Calculated properties

WC gives CaRuPdIn (F-43m) a volume of 18.0 Å³/atom.
HSE predicts that B4AlSb3As2 (Imm2) (+2.25% uniaxial strain along [001]) has a volume of 18.1 Å³/atom.
GGA-PBEsol gives rhombohedral double perovskite Ba₂BiTaO₆ a volume of 15.5 Å³/atom.
r²SCAN gives Zr2AuAg (P4mm) a volume of 19.9 Å³/atom.
HSE12s gives TaNbV₃ (Cm) (at 6 gigapascals) a volume of 14.7 Å³/atom.
GGA-PBEsol gives FeCo₂In₂Ga₂ (Fmmm) (remark: doubtful) a volume of 14.8 Å³/atom.
r²SCAN gives TaNbAsSb (Pmm2) a volume of 19.4 Å³/atom.
PET-OMAD-S (machine-learned potential) predicts that BaAg2AlS4 (I222) has a volume of 22.1 Å³/atom.
GGA-PBEsol predicts that WRu2Si (P4/mmm) has a volume of 13.3 Å³/atom.
r²SCAN gives Hf₂SiO (P6₃/mmc) a volume of 14.5 Å³/atom.
SevenNet-0 (machine-learned potential) gives CdTlN3O6 (R3) a volume of 15.2 Å³/atom. In experiments on CdTlN3O6 (R3), the volume is 14.07 Å³/atom (diffraction).
LDA predicts that Sc₃Sb₂Te (Immm) has a volume of 23.8 Å³/atom.
SOGGA predicts that Rb2CdF2I2 (I4/mmm) has a volume of 27.8 Å³/atom.
LDA gives CrMn₂Pd (Fm3̄m) (remark: doubtful) a volume of 12.1 Å³/atom.
MACE-MPA-0 (machine-learned potential) predicts that Sc₃AlO (Cmmm) has a volume of 17.1 Å³/atom.
SCAN gives C11b Cr₂Al (+1% strain applied along the [100] axis) a volume of 12.2 Å³/atom.
r²SCAN gives MgBeSi₂P₄ (I4̄) a volume of 18.7 Å³/atom.
LDA gives In2BPSb2 (I-4m2) a volume of 24.9 Å³/atom.
r²SCAN predicts that WMo₂Ru₅ (Fmm2) has a volume of 14.3 Å³/atom.
LDA predicts that Mg₂ZnO₃ (P3m1) has a volume of 11.6 Å³/atom.
Stillinger-Weber (force field) predicts that CdZn5Se6 (R3m) has a volume of 23.5 Å³/atom.
r²SCAN predicts that ordered In₀.₈Al₀.₂N (R3m) has a volume of 14.5 Å³/atom.
r²SCAN gives Cu₂SiSe₃ (Imm2) (at 0.5 gigapascals) a volume of 20.6 Å³/atom.
PET-OMat-S (machine-learned potential) predicts that RuWO5 (I4mm) has a volume of 17.5 Å³/atom.